Calculated properties

Formula; Symmetry; Case; Theory; Remark; net spin moment [μB/atom]; measured
monoclinic CrPd2O6; C2/m; -; HSE06; -; 0.2; -
rhombohedral Eu2PI; R-3m; (11-20)-oriented surface, t_film = 4.3 Å; PBEsol; -; 3.5; -
tetragonal MoMn2Ga; P4/mmm; -; WC; doubtful; 1.0; -
Mn2AgAl3; P4/mmm; -; MS-B86bl; -; 0.8; -
tetragonal Sc4ZrTaCo6; I4/mmm; -; r2SCAN; -; 0.3; -
cubic Cs2UBr6; Fm-3m; (111)-oriented surface, t_film = 19.1 Å; r2SCAN; -; 0.2; -
tetragonal Cs2IrFCl5; I4mm; (100)-oriented surface, t_film = 3.6 Å; PBEsol; -; 0.1; -
rhombohedral Fe3Pt; R-3m; -; HSE06; -; 2.4; Fe0.75Pt0.25 (Pm-3m): saturation moment per atom 2.15 μB